At the r2SCAN level, TiO2 (titanium(IV) oxide) (#59) shows a cell volume per atom of 11 A^3/atom. Experiment gives TiO2 (P42/mnm) a volume of 10.40 Å³/atom (diffraction).